Computed values

At the B1WC level, monoclinic Zn$_2$Cd$_2$Se$_3$Te (C2, No. 5) shows a computed bandgap energy of 1.58 eV.

When unstrained Mn2AlB2 (Cmmm) is measured, the band gap is 0 eV (metallic, no gap). According to PBEsol+DMFT, Mn2AlB2 MAB phase (Cmmm) (+2% uniaxial strain along [001], other dimensions held) has a computed bandgap energy of 0.00 eV.